We ran r²SCAN on Mn3Ge [P63/mmc] and found that its density of states N(E) averaged over approximately E_F ± 0.2 eV is 0.568 states/eV per atom, its spin polarization near E_F is -9.88 % and its maximum site-projected spin moment is 3.276 μB. In the lab, Mn3Ge (P63/mmc) shows an ordered moment of 2.2 μB (hexagonal, breathing kagome, for Mn, 10 K, polarized neutron diffraction).

We ran r2SCAN+D3(BJ) on CBr4N2S3 [Pna21] and found that its calculated E_g is 1.48 eV.

We ran HSEsol on a two-dimensional crystal of ordered WSSe0.5Te0.5 (remark: doubtful) and found that its ionization energy is 5.89 eV.

We ran rev-vdW-DF2 on Co2CuAl4 [C2/m] and found that its magnetic moment per atom is 0.17 μB per atom.

We ran LDA on Ga2TeSe4 [I4/m] (+2% uniaxial deformation along [001], cell otherwise fixed) and found that its direction-averaged hole mass m_h (harmonic mean) is 1.114 m_0.

We ran r²SCAN on MnFe3Co3 [Fmm2] and found that its distance from Co to its farthest first-shell neighbor is 2.494 Å.

We ran HSE06 on ordered Ba0.5Sr0.5TiO3 [P4/mmm] and found that its calculated smallest direct gap is 3.474 eV. When Ba0.5Sr0.5TiO3 (alloy, Pm-3m) is measured, the smallest direct gap is 3.96 eV (film, optical transmittance).

We ran optB88-vdW on CuAgIrBr6 [R3] and found that its calculated E_g is 0.00 eV.

When TiCo4Al3 [I4/mmm] (at 9 GPa) is calculated with PET-OMat-S (machine-learned potential), the mean atomic volume is 11.4 A^3/atom.

We ran rigid-ion Morse (force field) on alpha-strontium metasilicate (+2.4% uniaxial deformation along [010], cell otherwise fixed) and found that its strain-induced change in total energy is 2.053 meV per atom and its uniaxial stress (+ tensile, − compressive) is 1.735 GPa.

We ran AM05 on Y3PdNiCuSi3 [P-6] (remark: doubtful: it includes the strain energy of another functional's geometry) and found that its enthalpy of formation is -0.77 eV atom⁻¹.

When NaHg2GaS4 [I-42m] (+1.5% (001) biaxial strain) is calculated with MACE-MPA-0+D3(BJ) (machine-learned potential), the mean atomic volume is 24.1 A^3/atom.

We ran r2SCAN+D3(BJ) on C4F6 [R-3m] (at 3 GPa) (remark: doubtful) and found that its conduction-band effective mass is 3.97 m_0.

We ran PET-OMat-S (machine-learned potential) on V3Ir2 [P4/mmm] (remark: without LO-TO splitting) and found that its highest optical phonon frequency at Γ is 347 cm-1.

We ran LDA on V2MnAl [P42/mmc] and found that its enthalpy of formation is -0.23 eV atom⁻¹.

We ran HSE06 on Mn2IrO4 [P2/m] and found that its enthalpy of formation is -1.29 eV atom⁻¹.

We ran HSE06 on Nb2MnSe4 [C2/m] (spins ferromagnetic) and found that its magnetic moment per atom is 0.61 μB per atom.

We ran HSE06@PBE on Cs2PtI6 [Fm-3m] (+1.5% biaxial strain in the (111) plane, other dimensions held) and found that its calculated E_g is 1.35 eV. When unstrained Cs2PtI6 (Fm-3m) is measured, the band gap is 1.3 eV (powder, experimental gap).

We ran r²SCAN on Y2Pt3PdAl2 [P3m1] (-1.5% strain applied along the [0001] axis) and found that its density of states N(E) averaged over approximately E_F ± 0.2 eV is 0.517 states/eV per atom, its strain-induced change in total energy is 1.658 meV per atom and its uniaxial stress (+ tensile, − compressive) is -1.884 GPa.

We ran rev-vdW-DF2 on VSn2PtS8 [P2/m] and found that its mean atomic volume is 20.5 A^3/atom.

When Ta3VC4 [Pm-3m] (+0.8% strain applied along the [001] axis) is calculated with PBEsol, the mean atomic volume is 10.6 A^3/atom.

We ran PET-OMAD-S (machine-learned potential) on Ta4AlSn [I422] and found that its enthalpy of formation is 0.03 eV atom⁻¹.

When Ag2Ni [P-3m1] is calculated with EAM (force field), the lowest optical phonon frequency at Γ (imaginary shown as negative) is 63.99 cm-1.

When MgAu2Zn6 [C2/m] is calculated with SevenNet-0 (machine-learned potential), the modulus of rigidity (Hill average) is 9.96 GPa, the Young's modulus E in the Hill approximation is 28.54 GPa, the Hill-averaged Poisson ratio is 0.433, the longitudinal sound velocity v_l (polycrystalline) is 3.073 km/s, the S-wave velocity of the polycrystalline material is 1.055 km/s and the Debye temperature Θ_D from the average sound velocity is 139.7 K.

When Lu3Ru2Zn4 [C2/m] is calculated with SG4, the density of states N(E) averaged over approximately E_F ± 0.2 eV is 0.492 states/eV per atom.

When La6UO12 [R-3] (+1.5% (0001) biaxial strain) is calculated with r²SCAN, the direction-averaged hole mass m_h (harmonic mean) is 3.347 m_0, the strain-induced change in total energy is 5.384 meV per atom and the mean biaxial stress (tension positive) is 3.374 GPa.

When FeIr2Ga3 [P4/mmm] (on the lattice of FeCo2Ga3) is calculated with PET-OMat-S (machine-learned potential), the incompressibility is 359 GPa.

We ran r²SCAN on RuIrO4 [Cmmm] (+1% strain applied along the [010] axis) and found that its mean atomic volume is 10.7 A^3/atom.

We ran r²SCAN on Ni5Co2Pt4 [Cm] and found that its mean atomic volume is 12.6 A^3/atom.

When TaAsS [Immm] is calculated with r²SCAN, the mean atomic volume is 17.6 A^3/atom.

We ran HSE06 on paratellurite (tellurium(IV) oxide) (remark: doubtful: two programs disagree under PBEsol) and found that its direction-averaged hole mass m_h (harmonic mean) is 2.279 m_0.

When KNbS3 [Amm2] (-3.6% uniaxial strain along [001], other dimensions held) is calculated with PET-OMAD-S (machine-learned potential), the strain-induced change in total energy is 6.170 meV per atom and the uniaxial stress (+ tensile, − compressive) is -2.555 GPa.